First-principles data

1. wurtzite magnesium sulphide (space group P6₃mc): PET-OMat-S (machine-learned potential) cell volume per atom 23.1 A^3/atom [expt.: MgS (Fm-3m): volume = 17.61 Å³/atom (diffraction)]
2. Nb₄GaC₃ (space group P6₃/mmc), ε_biax = +1.6% in the (0001) plane: PET-MAD-S 1.6 (machine-learned potential) cell volume per atom 13.2 A^3/atom
3. V₅Si (space group Cmmm), ε_biax = +2% in the (001) plane: DFT-r2SCAN cell volume per atom 13.3 A^3/atom
4. YNi₃B₂ (space group P6/mmm): vdW-DF2 cell volume per atom 12.0 A^3/atom
5. La₂IrO₅ (space group I4/m), ε_biax = +0.8% in the (100) plane: MACE-MPA-0 (machine-learned potential) cell volume per atom 15.4 A^3/atom
6. YWO₄ (space group I4₁/a), 12 GPa: DFT-PBEsol cell volume per atom 11.0 A^3/atom
7. Ca₂Au₂Cu₃ (space group C2/m): DFT-PBEsol cell volume per atom 18.5 A^3/atom
8. Sc₂Al₆AsP₃ (space group Amm2): DFT-r2SCAN cell volume per atom 18.1 A^3/atom
9. Bi₂AlS₄Cl (space group C2/m), 1.5 GPa: DFT-HSE06 cell volume per atom 22.4 A^3/atom
10. Sc₃GeN (space group Pm3̄m), 6 GPa: r2SCAN+SOC cell volume per atom 15.7 A^3/atom
11. CaMgNiGa₂ (space group P4/mmm), 3 GPa: PET-MAD-S 1.6 (machine-learned potential) cell volume per atom 19.0 A^3/atom
12. SrCo2Al9 (space group P6/mmm): BEEF-vdW cell volume per atom 17.6 A^3/atom
13. C₁₉H₁₄F₆N₂ (space group P1̄): DFT (LDA) (remark: doubtful: the cell isn't fully relaxed) cell volume per atom 9.4 A^3/atom [expt.: volume = 10.38 Å³/atom (90 K, diffraction)]
14. Nb₃Cr₃C₂N₄ (space group P3m1): MACE-MPA-0 (machine-learned potential) cell volume per atom 9.8 A^3/atom
15. K₃SF (space group Pm3̄m): TM cell volume per atom 24.9 A^3/atom
16. MnP-type palladium monogermanide (space group Pnma), ε_biax = -3.6% in the (001) plane: BEEF-vdW cell volume per atom 16.5 A^3/atom [expt.: unstrained PdGe (Pnma): volume = 15.75 Å³/atom (diffraction)]
17. Ir₂Al₃ (space group I4/mmm): MACE-MPA-0 (machine-learned potential) cell volume per atom 13.9 A^3/atom
18. Ta2SnSe4 (space group Imm2), +1.2% biaxial strain in the (100) plane: SevenNet-0 (machine-learned potential) cell volume per atom 24.8 A^3/atom
19. Ca₄TaNbO₉ (space group P3c1): DFT-PBEsol cell volume per atom 13.3 A^3/atom
20. CuCNS (space group P63mc), -2.4% uniaxial strain along [1-100]: WC cell volume per atom 16.5 A^3/atom [expt.: unstrained CuCNS (Pbca): volume = 16.53 Å³/atom (diffraction)]
21. AgPSe (space group Pnma), ε_biax = +0.8% in the (001) plane: MACE-MPA-0 (machine-learned potential) cell volume per atom 23.3 A^3/atom
22. Co₂TiSi₂ (space group I4/mmm): PET-OMat-S (machine-learned potential) cell volume per atom 12.9 A^3/atom
23. C₂HgN₂Te₂ (space group C2/m): r2SCAN+D4 cell volume per atom 25.3 A^3/atom
24. Cd₂Sn₂ZnSe₅ (space group R3m), 1.5 GPa: DFT-r2SCAN cell volume per atom 23.2 A^3/atom
25. AgHg₂InSe₂S₂ (space group Cm): PET-OMat-S (machine-learned potential) cell volume per atom 27.9 A^3/atom
26. AgPdSn (space group F-43m): PET-OMat-S (machine-learned potential) cell volume per atom 21.4 A^3/atom
27. hexagonal ε-niobium mononitride, 1.5 GPa: DFT-r2SCAN cell volume per atom 10.8 A^3/atom [expt.: NbN (Fm-3m) at ambient pressure: volume = 10.47 Å³/atom (diffraction)]
28. Hf₅N₄ (space group I4/m): MACE-MPA-0 (machine-learned potential) cell volume per atom 12.9 A^3/atom
29. ZrTa₅C₄ (space group P3m1): DFT-PBEsol cell volume per atom 13.3 A^3/atom
30. A15 triniobium tin, ε_biax = +3% in the (001) plane: DFT-r2SCAN cell volume per atom 19.3 A^3/atom [expt.: unstrained Nb3Sn (Pm-3n): volume = 18.42 Å³/atom (diffraction)]
31. Ga₇P₂As₄Sb (space group R3m), 4 GPa: PET-OMat-S (machine-learned potential) cell volume per atom 22.4 A^3/atom
32. theta-Al₂Cu (space group I4/mcm), ε_biax = -1.2% in the (100) plane: DFT-PBEsol cell volume per atom 14.2 A^3/atom [expt.: unstrained Al2Cu (I4/mcm): volume = 14.96 Å³/atom (diffraction)]